Computed values

When ilmenite-type SnMnO3 in R-3 (at 2.5 GPa) is calculated with PBEsol+U, the calculated smallest direct gap is 1.035 eV.
We ran HSE06@PBE on ilmenite-type ZnGeO3 and found that its calculated smallest direct gap is 4.481 eV.
We ran HSE06 on GeSiP2 in P3m1 and found that its calculated smallest direct gap is 1.847 eV.
When MgBiSbSe4 in C2/m (under uniaxial strain of +1% in the [100] direction) is calculated with PBE, the calculated smallest direct gap is 1.123 eV.
When antifluorite Na2Se in Fm-3m (under uniaxial strain of +1% in the [001] direction) is calculated with GW (G0W0 from PBE), the calculated smallest direct gap is 3.439 eV.
We ran HSE06@PBE on WMo3S7Te in P3m1 (+2% biaxial strain in the (0001) plane, other dimensions held) and found that its calculated smallest direct gap is 1.471 eV.
When In2PAs in P-4m2 ((001) plane strained biaxially by +1%) is calculated with HSE06, the calculated smallest direct gap is 0.625 eV.
When marcasite FeS2 in Pnnm (+3% biaxial strain in the (001) plane, other dimensions held) is calculated with GW (G0W0 from PBEsol) (remark: doubtful: the step to a band edge, which was taken from another method's bands, may not hold here), the calculated smallest direct gap is 0.926 eV.
We ran GW (G0W0 from PBEsol) on MgSiN2 in R3m and found that its calculated smallest direct gap is 3.010 eV. Experiment gives MgSiN2 (Pna21) a smallest direct gap of 6.35 eV (film, optical transmittance).
When CuPt-ordered Ga2PAs ((11-20) plane strained biaxially by +0.75%) is calculated with PBEsol, the calculated smallest direct gap is 0.826 eV. Experiment gives GaP0.5As0.5 (alloy, F-43m) a smallest direct gap of 2.04 eV (polycrystal, 1e+17 carriers per cm³, 300 K, electroreflectance).
We ran HSE06 on ZnSe in P6222 and found that its calculated smallest direct gap is 1.777 eV. Experiment gives ZnSe (cubic, F-43m) a band gap of 2.6 eV.
When double perovskite LiLa2TaO6 is calculated with HSE06@PBE, the calculated smallest direct gap is 6.045 eV.
When 1T-HfSe2 in P-3m1 is calculated with GW (G0W0 from PBE), the calculated smallest direct gap is 2.315 eV. As measured, HfSe2 (P-3m1) has a smallest direct gap of 2.02 eV (1T, reflectivity).
We ran PBEsol on Ge2SnSiO8 in Pm ((001) plane strained biaxially by +1%) and found that its calculated smallest direct gap is 1.580 eV.
We ran PBE0@PBE on Cd4SSe3 in Pm and found that its calculated smallest direct gap is 2.244 eV.
We ran PBEsol on Cd2Zn2Se3Te in Cm and found that its calculated smallest direct gap is 0.346 eV.
We ran GW (G0W0 from PBE) on theta-Al2O3 and found that its calculated smallest direct gap is 7.579 eV. In experiments on Al2O3 (R-3c), the band gap is 9.0 eV.
When YAl3O6 in R3 (under uniaxial strain of -3.6% in the [0001] direction) is calculated with HSE06@PBE, the calculated smallest direct gap is 6.769 eV.
We ran PBE on SnSi7 in P-43m ((001) plane strained biaxially by -0.5%) and found that its calculated smallest direct gap is 0.192 eV.
When zinc-blende AlP in F-43m (+0.8% biaxial strain in the (110) plane) is calculated with GW (G0W0 from LDA), the calculated smallest direct gap is 3.639 eV. In the lab, unstrained AlP (F-43m) shows a smallest direct gap of 3.6 eV (298 K).
When pyrite-type RuTe2 is calculated with HSE06, the calculated smallest direct gap is 0.932 eV.
We ran GW (G0W0 from LDA) on InGaAlP3 in P3m1 ((0001) plane strained biaxially by -1%) and found that its calculated smallest direct gap is 1.938 eV.
We ran GW (G0W0 from PBE) on Hf3SnO8 in Pmm2 and found that its calculated smallest direct gap is 4.410 eV.
We ran HSE06@PBE on Cd2SnZnO4 in Pmm2 (-1.5% uniaxial strain along [001]) and found that its calculated smallest direct gap is 2.364 eV.